First-principles data

- Al2Cs2P2S (No. 12): LAK calculated minimum direct band gap 2.672 eV
- Ge2Si (No. 156), -2.25% biaxial strain in the (0001) plane: GLLB-SC calculated minimum direct band gap 1.257 eV
- beta-beryllium nitride, +2.4% biaxial strain in the (0001) plane, other dimensions held: GGA-PBEsol calculated minimum direct band gap 4.485 eV; vs measured: Be3N2 (Ia-3): band gap 3.8 eV (film, ellipsometry)
- AgCd2GaTe4 (No. 121), +1% biaxial strain in the (001) plane: DFT-LDA calculated minimum direct band gap 0.245 eV